Cu3MgFe2O8 (R-3m, #166)
functional: r2SCAN+U
pressure coefficient of the highest-frequency mode: 4.9 cm-1/GPa
Grüneisen constant of the highest-frequency vibration: 1.39
minimum mode Grüneisen parameter for frequencies at or above 50 cm-1: -0.28
K: 189 GPa

YTiGe (I4/mmm, #139)
functional: DFT (r2SCAN)
pressure coefficient of the highest-frequency mode: 3.6 cm-1/GPa
Grüneisen constant of the highest-frequency vibration: 1.30
minimum mode Grüneisen parameter for frequencies at or above 50 cm-1: 0.86
K: 90 GPa

SrGa2B2O7 (Cmcm, #63)
functional: DFT (r2SCAN)
pressure coefficient of the highest-frequency mode: 4.1 cm-1/GPa
Grüneisen constant of the highest-frequency vibration: 0.26
minimum mode Grüneisen parameter for frequencies at or above 50 cm-1: -1.1
K: 89 GPa

red ZnP2
functional: DFT (r2SCAN)
pressure coefficient of the highest-frequency mode: 5.3 cm-1/GPa
Grüneisen constant of the highest-frequency vibration: 0.86
minimum mode Grüneisen parameter for frequencies at or above 50 cm-1: -0.3
K: 77 GPa
measured: bulk modulus 63.6 GPa (by ultrasound, on a single crystal)

FeIr2 (Cmcm, #63)
functional: DFT (r2SCAN)
pressure coefficient of the highest-frequency mode: 1.7 cm-1/GPa
Grüneisen constant of the highest-frequency vibration: 2.02
minimum mode Grüneisen parameter for frequencies at or above 50 cm-1: 2.02
K: 281 GPa

BaMn3(PO4)3 (Imma, #74)
functional: r2SCAN+U
pressure coefficient of the highest-frequency mode: 4.9 cm-1/GPa
Grüneisen constant of the highest-frequency vibration: 0.45
minimum mode Grüneisen parameter for frequencies at or above 50 cm-1: -0.8
K: 103 GPa

SrIrTeO6 (P312, #149)
functional: DFT (r2SCAN)
pressure coefficient of the highest-frequency mode: 5.1 cm-1/GPa
Grüneisen constant of the highest-frequency vibration: 0.70
minimum mode Grüneisen parameter for frequencies at or above 50 cm-1: -0.05
K: 94 GPa

TaS2 (P63/mmc)
functional: r2SCAN+rVV10
pressure coefficient of the highest-frequency mode: 5.7 cm-1/GPa
Grüneisen constant of the highest-frequency vibration: 0.42
minimum mode Grüneisen parameter for frequencies at or above 50 cm-1: -0.04
K: 29 GPa